LDA run on MgScCu₂ (No. 225) finished: energy of formation = -0.21 eV/atom
WC run on rock-salt GaTe (Fm-3m) finished: density of states within about 0.2 eV of the Fermi level = 0.407 states/eV per atom, mean Fermi velocity = 11.27 10⁵ m/s
PBEsol run on Cs₃Li₃P₂ (No. 166) finished: computed band gap = 1.35 eV
rev-vdW-DF2 run on Pd₆InSn (No. 225) finished: density of states within about 0.2 eV of the Fermi level = 0.644 states/eV per atom
WC run on ZnB2O4 (C2/c) (remark: doubtful: it includes the strain energy of another functional's geometry) finished: energy of formation = -2.17 eV/atom
HSE06 run on TiRuV2N4 (P3m1) finished: energy of formation = -0.79 eV/atom
r²SCAN+D3(BJ)-ATM run on Ba₃Ti₂O₇ (No. 139) (remark: without LO-TO splitting) finished: top optical phonon = 614 cm-1
PBEsol run on Ge₃Si (No. 115), +1.5% uniaxial strain along [001] finished: energy relative to the unstrained cell = 1.552 meV/atom, uniaxial stress, positive in tension = 1.528 GPa
r²SCAN run on BaInGa₃ (No. 119) finished: lattice constant a = 4.678 Å, lattice constant c = 11.06 Å, density = 6.330 g/cm³, mean distance to the nearest neighbour = 2.843 Å, shortest distance from In to its first shell of neighbours = 2.769 Å, longest distance from In to its first shell of neighbours = 2.769 Å
r²SCAN run on LaPdZnGe₂ (No. 119), -1% biaxial strain in the (110) plane finished: lowest optical phonon at the zone centre (negative if imaginary) = 29.44 cm⁻¹
mBEEF run on La₂PdZn (No. 38) finished: density of states within about 0.2 eV of the Fermi level = 0.972 states/eV per atom, mean Fermi velocity = 2.663 10⁵ m/s
PET-OMAD-S (machine-learned potential) run on In₄PAs₃ (No. 121) finished: volume = 27.5 Å³/atom
PBEsol run on BaCaScNbO₆ (No. 216) (remark: doubtful) finished: hole mass (harmonic mean over directions) = 1.290 m_e
PBEsol run on AgMg2AlTe4 (I-42m), at 1.5 GPa finished: computed band gap = 1.79 eV
HSE06 run on AcHgO6I (P312) finished: computed smallest direct gap = 3.187 eV
LDA run on half-Heusler ZrPtPb (remark: without LO-TO splitting) finished: top optical phonon = 181 cm-1
HSE06 run on Mg2TiAl (P4/mmm), on the lattice of Mg2TiSn finished: computed band gap = 0.00 eV
optB86b-vdW run on Ti₂IrB₂ (No. 127) finished: density of states within about 0.2 eV of the Fermi level = 0.452 states/eV per atom
LDA run on WTa (No. 227), on the lattice of WMo (remark: doubtful) finished: mean Fermi velocity = 7.948 10⁵ m/s
rev-vdW-DF2 run on Cd3SnS2Se2 (Cmmm) finished: lowest optical phonon at the zone centre (negative if imaginary) = 30.55 cm⁻¹
GFN1-xTB (tight binding) run on chlorargyrite (silver monochloride), +0.8% uniaxial strain along [111] finished: energy relative to the unstrained cell = 0.023 meV/atom, uniaxial stress, positive in tension = 0.059 GPa
DD-PBE0 run on Mg4ZnO5 (R-3m), at 6 GPa finished: computed band gap = 6.76 eV
r²SCAN run on Si7C (Pmm2), -0.8% uniaxial strain along [100] finished: computed band gap = 0.00 eV
LDA run on W₂Cr₃Fe (No. 38), on the lattice of W2Cr3Mo finished: net moment = 0.33 μB/atom
PBEsol run on Zn₄HgS₅ (No. 160) finished: lowest optical phonon at the zone centre (negative if imaginary) = 27.02 cm⁻¹
r²SCAN run on Mg₅InAl (No. 123) (remark: doubtful: the k-mesh, or the interpolation on it, may be too coarse) finished: density of states within about 0.2 eV of the Fermi level = 0.311 states/eV per atom
LDA run on NiPbF6 (R-3) finished: net moment = 0.25 μB/atom
r²SCAN run on Pb2Sn2SeTe3 (R-3m) finished: computed band gap = 0.46 eV
r²SCAN run on α-silver gallate (No. 166) finished: elastic constant C44 = 13.32 GPa, highest zone-centre vibration of the computed cell = 667.9 cm⁻¹, Poisson's ratio (Hill average) = 0.362
PET-OMAD-S (machine-learned potential) run on TiRh₃ (No. 221), -3% uniaxial strain along [001] finished: lowest optical phonon at the zone centre (negative if imaginary) = 166.1 cm⁻¹
PBEsol run on Cu₂HgPbS₄ (No. 121), at 1 GPa finished: volume = 21.3 Å³/atom
r²SCAN run on SC16 gallium monoarsenide (No. 205), +2.25% biaxial strain in the (111) plane finished: volume = 21.8 Å³/atom; vs experiment: unstrained GaAs (F-43m): volume = 22.59 Å³/atom (diffraction)